DFT results

formula & symmetry & case & method & remark & result & experimental value \\
\hline
Heusler MnRh2Ge & Fm-3m & - & GGA-PBEsol & - & magnetic moment 1.15 Bohr magnetons per atom & saturation moment per atom = 1.07 μB (L21, spontaneous magnetisation at 4.2 or 5 K) \\
La2Au3Sb & Pmm2 & - & GGA-PBE & - & a-axis lattice constant 3.989 Å; lattice parameter b 4.634 Å; lattice constant c 8.439 Å; calculated density 10.54 g/cm^3; mean NN distance 2.933 Å; minimum first-shell distance around Sb 2.743 Å & - \\
CoO & I-4m2 & +3.6% shear strain between [110] and [001] & SevenNet-0 (machine-learned potential) & doubtful & energy relative to the unstrained structure 2.015 meV/atom; tangential stress 1.492 GPa & - \\
GeSi5C6 & P3m1 & - & MACE-MPA-0 (machine-learned potential) & - & enthalpy of formation -0.16 eV per atom & - \\
Pd4Se3S5 & R3 & +3% biaxial strain parallel to (10-10) & r²SCAN & - & calculated band-gap energy 0.00 eV & - \\
TaHf2NbGe4 & Pmmm & - & PET-OMat-S (machine-learned potential) & without LO-TO splitting & highest optical phonon frequency at Γ 251 1/cm & - \\
In2ScAlO6 & P-6m2 & - & GW (G0W0@PBE) & - & calculated band-gap energy 3.80 eV & - \\
wurtzite SiGe & P63mc & - & SCAN & - & volume per atom 21.3 Å^3/atom & - \\
CuGaSSe & Cc & -1.2% biaxial strain parallel to (100) & PET-MAD-S 1.6 (machine-learned potential) & - & energy relative to the unstrained structure 2.614 meV/atom; average in-plane stress (tensile positive) -1.726 GPa & - \\
ZrTi3Si4 & Pm & -1.2% uniaxial strain along [100] & PET-OMAD-S (machine-learned potential) & - & volume per atom 15.2 Å^3/atom & - \\
KScTi2O6 & P4/mmm & - & HSE & - & calculated band-gap energy 2.84 eV & - \\
SnSi7C8 & P3m1 & -0.8% biaxial strain in the (0001) plane & r²SCAN & - & energy relative to the unstrained structure 2.580 meV/atom; average in-plane stress (tensile positive) -4.656 GPa & - \\
Ni3PtSi4 & Pm & -2.4% uniaxial strain along [001] & r²SCAN & - & maximum distance from Si to its first-shell neighbors 2.777 Å; mean transverse strain ε_trans 0.773 % & - \\
Pb2SnHgTe4 & P4/mmm & - & PET-MAD-S 1.6 (machine-learned potential) & - & volume per atom 33.0 Å^3/atom & - \\
Ba2Ag2CSe & P-6m2 & - & revPBE+D3(BJ) & doubtful & density of electronic states g(E) within roughly 0.2 eV on either side of the Fermi level 0.101 states/eV per atom & - \\
SnSiO4 & Cmmm & in the unit cell of TiSiO4 & GGA-PBE & - & lowest zone-centre optic mode frequency (negative when imaginary) 48.76 1/cm; ⟨ε∞⟩ 3.810; directionally averaged long-wavelength refractive index 1.952 & - \\
SnGeO2 & P4/nmm & - & rVV10 & - & volume per atom 16.8 Å^3/atom & - \\
TiMo & Cmmm & +3% uniaxial strain along [001] & DFT-LDA & - & maximum distance from Ti to its first-shell neighbors 3.136 Å; mean transverse strain ε_trans -1.070 % & - \\
Co3PbC & Pm-3m & - & r²SCAN & doubtful & volume per atom 11.8 Å^3/atom & - \\
MgCdHfGeO6 & R3 & - & GGA-PBEsol & - & hole effective mass (harmonic mean over directions) 2.052 mₑ & - \\
HfZrSiGe & Pm & - & DFT-LDA & - & density of electronic states g(E) within roughly 0.2 eV on either side of the Fermi level 0.312 states/eV per atom & - \\
α-quartz silica & P3221 & +2% [0001] uniaxial strain & GGA-PBEsol & - & volume per atom 13.1 Å^3/atom & unstrained SiO2 (P3221): volume = 12.55 Å³/atom (diffraction) \\
MnFe3 & P4/mmm & - & GGA-PBE & - & volume per atom 11.4 Å^3/atom & - \\
NaVO2S & P4/mmm & - & PET-OMat-S (machine-learned potential) & - & isotropic shear modulus μ (Hill approximation) 74.71 GPa; E_Hill 184.7 GPa; C11 318.9 GPa; C12 85.43 GPa; C13 32.62 GPa; C33 173.7 GPa & - \\